Simulation summary

PET-OMat-S (machine-learned potential) gives HfTi2O6 in C2 an average volume per atom of 21.4 Å³/atom.
GFN1-xTB (tight binding) predicts that In5P2As3 in Imm2 (-1% (010) biaxial strain) has an average volume per atom of 27.1 Å³/atom.
MACE-MPA-0+D3(BJ) (machine-learned potential) predicts that LuGaO3 in P63/mmc (under uniaxial strain of -1.2% in the [1-100] direction) has an average volume per atom of 11.9 Å³/atom.
DFT (r2SCAN) predicts that GaBN2 in P-4m2 has an average volume per atom of 8.4 Å³/atom.
PET-OMAD-S (machine-learned potential) gives Pb2SnS3 in P-3m1 (external pressure of 2 GPa) an average volume per atom of 24.2 Å³/atom.
PET-OMAD-S (machine-learned potential) gives CsRbW4N12 in F-43m an average volume per atom of 16.2 Å³/atom.
DFT (PBEsol) gives TaNb5N6 in Pmm2 (-0.5% (100) biaxial strain) an average volume per atom of 10.5 Å³/atom.
AM05 gives TiIrGe2 in Pmn21 an average volume per atom of 15.8 Å³/atom.
DFT-LDA gives Zn3Cu2O4Cl2 in I4/mmm an average volume per atom of 11.5 Å³/atom.
PBE+rVV10L gives fcc titanium an average volume per atom of 17.2 Å³/atom. Experiment gives Ti (P63/mmc) a volume of 17.64 Å³/atom (diffraction).
DFT (PBEsol) gives GdPd3 in Pm-3m (-0.8% (110) biaxial strain) an average volume per atom of 16.8 Å³/atom. Experimentally, unstrained GdPd3 (Pm-3m) has a volume of 16.98 Å³/atom (diffraction).
SevenNet-l3i5 (machine-learned potential) predicts that 10H-silicon carbide in P3m1 (+2.4% (0001) biaxial strain) has an average volume per atom of 10.9 Å³/atom. As measured, unstrained SiC (P3m1) has a volume of 10.34 Å³/atom (diffraction).
DFT (PBE) predicts that CaGaGeH in P3m1 (-1% (0001) biaxial strain) has an average volume per atom of 17.7 Å³/atom. Experimentally, unstrained CaGaGeH (P3m1) has a volume of 17.90 Å³/atom (diffraction).
DFT (PBE) gives DyMo2Co10 in Immm an average volume per atom of 12.7 Å³/atom.
DFT-LDA gives Si2GeSn in P-4m2 (-2.4% (001) biaxial strain) an average volume per atom of 22.9 Å³/atom.
MACE-MPA-0 (machine-learned potential) gives TiMoSi2 in Pmm2 (+1.5% (001) biaxial strain) (remark: doubtful: it relaxed to a cell whose proportions differ from the given one's by over 8%) an average volume per atom of 14.4 Å³/atom.
MEAM (force field) gives wurtzite aluminum nitride in P63mc (under uniaxial strain of -2% in the [0001] direction) an average volume per atom of 10.4 Å³/atom. In experiments on unstrained AlN (P63mc), the volume is 10.43 Å³/atom (diffraction).
DFT (r2SCAN) predicts that HfTaNbZrO8 in Cmm2 (under uniaxial strain of +2% in the [100] direction) has an average volume per atom of 12.5 Å³/atom.
DFT (r2SCAN) gives L12 ScAl3 in Pm-3m an average volume per atom of 17.1 Å³/atom.
r2SCAN+D3(BJ) gives montroydite (HgO) in Pnma an average volume per atom of 16.2 Å³/atom. Measurements on it find a volume of 16.07 Å³/atom (diffraction).
DFT (PBE) gives YPt2CdP in P4/nmm an average volume per atom of 19.8 Å³/atom.
SCAN predicts that lithium iodide in Fm-3m has an average volume per atom of 27.3 Å³/atom. Experimentally, LiI (Fm-3m) has a volume of 27.00 Å³/atom (diffraction).
SevenNet-0 (machine-learned potential) predicts that NaPt3C in P6/mmm has an average volume per atom of 15.0 Å³/atom.
PET-OMAD-S (machine-learned potential) predicts that SrCaTa2O6 in Imm2 (-1.2% (001) biaxial strain) has an average volume per atom of 12.4 Å³/atom.